First-principles data

ordered Si0.5Ge0.5 (space group P-3m1), (11-20) biaxial strain, ε = +1.6% / GFN1-xTB (tight binding) (remark: without LO-TO splitting) / top optical phonon: 426 cm⁻¹ [experimental value: Si0.5Ge0.5 (diamond-type random alloy, Fd-3m): highest zone-centre phonon 490 cm⁻¹ (film, 300 K, Raman scattering)]
ordered W0.5Mo0.5Se0.75Te1.25 (space group Pm) / PBE+D3(BJ) / lattice constant a: 6.132 Å / lattice constant b: 3.396 Å / lattice constant c: 13.09 Å / density: 8.747 g/cm³ / mean distance to the nearest neighbour: 2.655 Å / β of the conventional cell: 92.19 °
tetragonal bismuth iron oxide, 1 GPa / LDA / volume: 12.4 Å³ per atom [experimental value: BiFeO3 (R3c) at ambient pressure: volume 12.48 Å³/atom (diffraction)]
InGaTe2 (space group R3m) / PBE+D3(BJ) / energy of formation: -0.27 eV per atom
nickelous oxide (space group R-3m), (11-20) biaxial strain, ε = +1% / PBEsol / net moment: 0.00 μB per atom
niobium titanium nitride (Nb4TiN5) (space group I4/mmm) / r2SCAN / lattice constant a: 3.080 Å / lattice constant c: 22.16 Å / density: 7.735 g/cm³ / mean distance to the nearest neighbour: 2.149 Å / shortest distance from N to its first shell of neighbours: 2.048 Å / longest distance from N to its first shell of neighbours: 2.285 Å
zinc-blende BP (space group F-43m), -1% uniaxial strain along [111] / PBEsol (remark: without LO-TO splitting) / top optical phonon: 826 cm⁻¹ [experimental value: unstrained BP (zinc blende, F-43m): highest zone-centre phonon 794 cm⁻¹ (300 K, Raman scattering)]
tantalum rhenium silicide (TaReSi) (space group Ima2), (100) biaxial strain, ε = +1.5% / vdW-DF-cx / calculated band gap: 0.00 eV [experimental value: unstrained TaReSi (Ima2): band gap 0 eV (a metal, no gap)]